PBE+D3(BJ) predicts that SnPtS2Se2 [P3m1] has a mean atomic volume of 21.8 Å³/atom. rigid-ion Morse (force field) predicts that Ba2ZrTiO6 [Amm2, #38] (remark: doubtful) has a mean atomic volume of 13.9 Å³/atom. r2SCAN+D3(BJ) predicts that cubic silver oxide [Pn-3m, #224] (pressurized to 2 GPa) has a mean atomic volume of 17.2 Å³/atom. Measurements on Ag2O (Pn-3m) at ambient pressure find a volume of 17.98 Å³/atom (diffraction). PBE+D3(BJ) gives Na2CaH2Cl2 [P4/mmm, #123] a mean atomic volume of 22.5 Å³/atom. r²SCAN gives Nb5Te4 [I4/m, #87] a mean atomic volume of 22.2 Å³/atom. When it is measured, the volume is 21.63 Å³/atom (diffraction). SevenNet-0 (machine-learned potential) predicts that Ni2Ge [Pnma] has a mean atomic volume of 11.9 Å³/atom. PBE predicts that HfNbCN [P4/mmm, #123] has a mean atomic volume of 11.5 Å³/atom. PET-MAD-S 1.6+D3(BJ) (machine-learned potential) predicts that ordered Mg0.5Zn0.5O [R3m, #160] has a mean atomic volume of 11.7 Å³/atom. EAM (force field) predicts that CuZr [Cmcm] (remark: doubtful: it relaxed to a cell whose proportions differ from the given one's by over 8%) has a mean atomic volume of 16.3 Å³/atom. PBE+U gives barium titanate [Pm, #6] a mean atomic volume of 13.4 Å³/atom. In experiments on BaTiO3 (R3m), the volume is 12.84 Å³/atom (diffraction). SevenNet-0 (machine-learned potential) predicts that CuCdGa4Bi4 [C222, #21] (pressurized to 4.5 GPa) has a mean atomic volume of 23.8 Å³/atom. SevenNet-0 (machine-learned potential) predicts that B1 magnesium oxide has a mean atomic volume of 9.6 Å³/atom. As measured, MgO (Fm-3m) has a volume of 9.35 Å³/atom (300 K, diffraction). PBE predicts that ordered ZrS1.75Se0.25 [R3m, #160] has a mean atomic volume of 24.3 Å³/atom. PBEsol predicts that CdHgSTe [P3m1, #156] ((0001) biaxial strain, ε = -1%) has a mean atomic volume of 29.3 Å³/atom. PBEsol predicts that In2SbCl [R-3m, #166] has a mean atomic volume of 28.5 Å³/atom. LDA predicts that Sn2SSe [R-3m] has a mean atomic volume of 24.3 Å³/atom.